Calculations on monoclinic CdF5In in No. 15 with r²SCAN yield a bulk elastic modulus of 64 GPa. With HSE, we obtain for triclinic Li7NbO6 in No. 1 a calculated smallest valence-to-conduction band separation at the same k-point of 5.62 eV. Calculations on monoclinic Se4TaTi2 in No. 12 with r²SCAN (remark: the magnetic order is undecided) yield a maximum local moment m_max of 0.45 μ_B, a J_s of 0.07 T, a modulus of the electron spin polarization P(E_F) of 7 % and an energy by which FM order is favored over the best competing order of -2 meV per magnetic atom. Calculations on pyrochlore Ca2Ir2O7 with r²SCAN yield a mass per unit volume of 7.24 g/cm^3, a signed distance to the hull of all other phases (positive above) of -12 meV/atom, a cohesive energy E_c of 5.26 eV/atom and an electronic density of states at the Fermi level N(E_F) of 0.45 per eV per atom. With r²SCAN, we obtain for tetragonal Al5Mn2Ti in No. 123 a maximum local moment m_max of 3.17 μ_B, a J_s of 0.60 T, a modulus of the electron spin polarization P(E_F) of 31 % and an energy by which FM order is favored over the best competing order of 6 meV per magnetic atom. Calculations on monoclinic CdC4HO4N3·2H2O in No. 14 with r2SCAN+rVV10 yield a bulk elastic modulus of 32 GPa. Calculations on the (102) surface of LiAlSe2 in I-42d with r²SCAN yield a surface energy γ of 0.59 J m-2. Calculations on monoclinic AsO3Pr in No. 11 with the study of doping limits (r2SCAN+rVV10, against HSE06's band edges) yield a p-type Fermi level limit above E_v of 0.81 eV. With HSE, we obtain for orthorhombic BGaO4Pb in No. 62 a net spin moment of 0.00 μB per atom. Calculations on a H interstitial defect (H(i)) in orthorhombic Pt10Zr7 in No. 64 with r²SCAN yield a binding energy E_b of one inserted H atom of -0.12 eV, a ΔV_rel(H_i) of 2.8 Å^3 and a ΔM_tot of the cell on adding one H atom of 0.00 μ_B. With r²SCAN, we obtain for Ru2CrGe in Fm-3m an average volume per atom of 13.3 Å³ per atom. Calculations on a C interstitial defect (C(i)) in orthorhombic Ag3GaMg2 in No. 65 with r²SCAN (remark: sensitive to the k-mesh) yield a binding energy E_b of one inserted C atom of -3.03 eV. Calculations on the (10-10) face of hexagonal NSiTi2 in No. 194 (slab: large) with BEEF-vdW, on RPBE's structures yield a BEEF-vdW hydrogen adsorption energy E_ads of -0.08 eV, a BEEF-vdW sulfur adsorption energy E_ads of -1.93 eV and a ΔE_H* − ΔE_S* from BEEF-vdW of 1.85 eV. Experimentally, Cd0.25Zn0.75Se (alloy, F-43m) has a band gap of 2.46 eV (film, 15 K, photoluminescence). Calculations on cubic ordered Cd0.25Zn0.75Se in No. 215 with DD-RSH-CAM with spin-orbit coupling yield a calculated band gap of 2.56 eV. With r2SCAN+rVV10, we obtain for triclinic ordered AlTe0.5S2.5 in No. 1 a hole polaron level depth (ε_pol − E_VBM) of 1.05 eV and an E_ST (hole) of 0.36 eV. Calculations on trigonal As2Sn2Te5 in No. 164 with optB86b-vdW yield a mass per unit volume of 6.39 g/cm^3 and a signed distance to the hull of all other phases (positive above) of 18 meV/atom. Calculations on the (411) face of tetragonal CoPt8 in No. 139 with r²SCAN yield a surface energy γ of 1.90 J m-2. Calculations on triclinic Mo12Na2O48Zn11 in No. 1 with r2SCAN+U yield a bulk elastic modulus of 65 GPa. With r²SCAN, we obtain for Sr2ZnO3 in C2/c an enthalpy of formation of -2.53 eV/atom. With r2SCAN+U, we obtain for tetragonal Ba24Mn7NbO40 in No. 119 an average volume per atom of 17.5 Å³ per atom. Calculations on tetragonal AuBi2La in No. 129 with r²SCAN yield an average volume per atom of 28.2 Å³ per atom. With HSE, we obtain for orthorhombic InSe3Y in No. 62 an average volume per atom of 24.0 Å³ per atom. With r²SCAN, we obtain for tetragonal Fe5In2Si in No. 139 a maximum local moment m_max of 2.74 μ_B, a J_s of 0.00 T, a modulus of the electron spin polarization P(E_F) of 0.00 % and an energy by which FM order is favored over the best competing order of -29 meV per magnetic atom. With the study of doping limits (r2SCAN, against HSE06's band edges), we obtain for rhombohedral InMg2O6Ta in No. 146 an n-type doping limit below the CBM of 1.78 eV, a p-type Fermi level limit above E_v of 2.07 eV and a minimum of the electron and hole doping limits of 1.78 eV. Calculations on tetragonal Ga16Ge8N32SnZn7 in No. 121 with r2SCANh yield a net spin moment of 0.00 μB per atom. With r2SCAN+rVV10, we obtain for triclinic O8P2SrZr in No. 2 a G of 49 GPa and a Young's modulus E of 121 GPa. With r²SCAN, we obtain for trigonal CO2Ti6 in No. 162 a bulk elastic modulus of 196 GPa. With r²SCAN, we obtain for tetragonal BeHgTe2 in No. 122 a mass per unit volume of 6.85 g/cm^3, a signed distance to the hull of all other phases (positive above) of 19 meV/atom and a cohesive energy E_c of 2.51 eV/atom. With r²SCAN, we obtain for triclinic O16RuZn7 in No. 1 a net spin moment of 0.08 μB per atom. With r²SCAN, we obtain for the neutral O vacancy (V(O)) in rhombohedral B6CaHfO18Sr6 in No. 148 (in the oxygen-rich limit) a formation energy E_f of 6.54 eV. Calculations on orthorhombic AlPtSc in No. 62 with r²SCAN yield a mass per unit volume of 8.47 g/cm^3, a signed distance to the hull of all other phases (positive above) of -94 meV/atom, a cohesive energy E_c of 5.66 eV/atom and an electronic density of states at the Fermi level N(E_F) of 0.43 per eV per atom. With an optimally tuned hybrid with spin-orbit coupling, we obtain for trigonal ordered LiBr0.5Cl0.5 in No. 156 a calculated band gap of 8.44 eV.